DFT results

PET-OMat-S+D3(BJ) (machine-learned potential) predicts that tetragonal strontium gallium tantalate [I4/m] has a volume of 12.4 Å^3/atom. As measured, it has a volume of 12.27 Å³/atom (298 K, diffraction).

DFT (LDA) gives orthorhombic ZrTaSi$_{2}$ [Pmmm] a calculated band-gap energy of 0.00 eV.

PET-OMat-S (machine-learned potential) predicts that orthorhombic TaRuNiCo [Pmmm] has a G$_{VRH}$ of 114.0 GPa, a Young's modulus (Voigt–Reuss–Hill average) of 293.3 GPa, a ν$_{VRH}$ of 0.287, a polycrystalline longitudinal elastic wave velocity v$_{l}$ of 5.489 km s⁻¹, a S-wave velocity of the polycrystalline material of 3.001 km s⁻¹ and an elastic-constant Debye temperature T$_{D}$ of 422.5 K.

PET-OMat-S (machine-learned potential) gives WSi4C5 [R3m] a bulk modulus of 213 GPa.

MACE-MPA-0 (machine-learned potential) gives tetragonal Rb$_{2}$PtH$_{4}$ [I4/mmm] a C$_{44}$ of 7.99 GPa, a ν$_{VRH}$ of 0.328, a polycrystalline longitudinal elastic wave velocity v$_{l}$ of 2.693 km s⁻¹, a S-wave velocity of the polycrystalline material of 1.364 km s⁻¹ and an elastic-constant Debye temperature T$_{D}$ of 164.9 K.

DFT-PBEsol predicts that trigonal Sr$_{3}$O$_{2}$Se [P$\bar{3}$m1] has a conduction-band effective mass of 0.44 m₀.

GLLB-SC gives W3MoTe8 [Pmm2] a calculated band-gap energy of 1.15 eV.

WC predicts that hexagonal CsBa$_{2}$PI$_{2}$ [P$\bar{6}$m2] has a calculated band-gap energy of 1.10 eV.

DFT-PBE predicts that PtCoOSe [R3m] (-3% uniaxial strain along [11-20]) has a DOS within ~0.2 eV of E$_{F}$ of 0.471 states/eV per atom, an average v$_{F}$ of 3.001 10⁵ m/s, a strain energy of 4.581 meV per atom and a σ$_{uniaxial}$ (tensile > 0) of -3.405 GPa.

PBE+rVV10L predicts that rhombohedral Zr$_{2}$CSi [R$\bar{3}$m] (under 2 GPa pressure) has a DOS within ~0.2 eV of E$_{F}$ of 0.344 states/eV per atom.

DFT (LDA) gives trigonal Mg$_{3}$S$_{2}$Se [P31m] a conduction-band effective mass of 0.22 m₀.

DFT-PBE predicts that cubic Sr$_{2}$ZrFeO$_{6}$ [Fm$\bar{3}$m] (+1.6% axial strain in the [110] direction) has a calculated band-gap energy of 0.00 eV.

DFT (r2SCAN) gives cubic lead titanate [Pm$\bar{3}$m] a volume of 12.2 Å^3/atom. In the lab, PbTiO3 (P4mm) shows a volume of 12.62 Å³/atom (298 K, diffraction).

PET-OMAD-S (machine-learned potential) gives tetragonal BaBiO$_{2}$Br [I4mm] (-1% axial strain in the [110] direction) a volume of 21.9 Å^3/atom.

DFT (r2SCAN) gives GaInAl2O6 [P-3m1] a calculated band-gap energy of 3.36 eV.

WC gives AlI3O9 [P63] (remark: doubtful: it includes the strain energy of another functional's geometry) an enthalpy of formation of -0.77 eV per atom.

DFT (r2SCAN) predicts that NaCr6Ag2O12 [P-3] has a largest single-site spin moment (m$_{max}$) of 2.690 μ_B.

RPBE predicts that orthorhombic silver sulfide [Cmcm] ((001) plane strained biaxially by -0.5%) has a lowest Γ-point phonon frequency excluding acoustic modes (imaginary reported as negative) of 34.14 cm-1.

PET-OMat-S (machine-learned potential) gives hexagonal HfWAlC [P$\bar{6}$m2] (under 8 GPa pressure) a volume of 14.2 Å^3/atom.

DFT-PBEsol gives orthorhombic AuNiSe$_{2}$ [Amm2] (under 3 GPa pressure) a volume of 19.8 Å^3/atom.

DFT-PBEsol gives rhombohedral MnCoC$_{2}$O$_{6}$ [R$\bar{3}$] a net magnetic moment μ of 0.20 Bohr magnetons per atom.

MACE-MPA-0 (machine-learned potential) gives monoclinic HfSnTi$_{2}$O$_{8}$ [P2] a volume of 13.0 Å^3/atom.

DFT-PBEsol predicts that rhombohedral LaY$_{3}$O$_{6}$ [R3] ((0001) plane strained biaxially by -1.2%) has a m$_{h}$* (harmonic average over directions) of 1.711 m₀, a strain energy of 4.011 meV per atom and a mean in-plane normal stress in the tension-positive convention of -3.467 GPa.

DFT-PBEsol predicts that orthorhombic BaSrCa$_{2}$Sn$_{2}$ [Pmn2$_{1}$] (+3.6% [001]/[100] shear strain) has an average nearest-neighbor distance of 3.276 Å, a minimum distance from Sn to its nearest neighbors of 3.159 Å and a largest Sn–ligand distance in the first coordination shell of 3.839 Å.

DFT (LDA) gives trigonal HgZnS$_{2}$ [P3m1] a lattice parameter along the a axis of 3.906 Å, a c-axis lattice parameter of 32.67 Å, a calculated density of 6.349 g cm⁻³, an average nearest-neighbor distance of 2.370 Å, a minimum distance from Zn to its nearest neighbors of 2.283 Å and a largest Zn–ligand distance in the first coordination shell of 2.360 Å.

DFT-PBEsol gives tetragonal Li$_{2}$CoMnO$_{4}$ [I$\bar{4}$m2] a DOS within ~0.2 eV of E$_{F}$ of 0.260 states/eV per atom, an electron spin polarization in an energy window around E$_{F}$ of 4.18 % and a largest single-site spin moment (m$_{max}$) of 3.134 μ_B.

r2SCAN+rVV10 gives trigonal Sn$_{2}$Si$_{4}$C$_{3}$Ge$_{3}$ [P3m1] a DOS within ~0.4 eV of E$_{F}$ of 0.162 states/eV per atom.

PBEsol+D3(BJ) predicts that cubic lanthanum hexaboride [Pm$\bar{3}$m] (+0.75% axial strain in the [001] direction) has a DOS within ~0.2 eV of E$_{F}$ of 0.125 states/eV per atom, a strain energy of 0.834 meV per atom and a σ$_{uniaxial}$ (tensile > 0) of 3.720 GPa.

PET-OMat-S (machine-learned potential) gives VPtTe4 [P2/m] a volume of 26.8 Å^3/atom.

vdW-DF2 gives orthorhombic Fe$_{2}$PtPd$_{3}$Ni$_{2}$ [Amm2] (constrained to the Fe$_{2}$CoPd$_{3}$Ni$_{2}$ lattice) a DOS within ~0.2 eV of E$_{F}$ of 0.819 states/eV per atom, an electron spin polarization in an energy window around E$_{F}$ of -63.38 % and a largest single-site spin moment (m$_{max}$) of 3.155 μ_B.

PW91 predicts that PbTiO4 [Cmmm] (+2.4% biaxial strain in the (001) plane) has a conduction-band effective mass of 0.28 m₀.

DFT-PBE predicts that hexagonal TiSiC$_{2}$ [P6$_{3}$mc] (+3% strain along [0001], no Poisson relaxation) (remark: doubtful) has a static dielectric constant ε$_{0}$ of 20.2.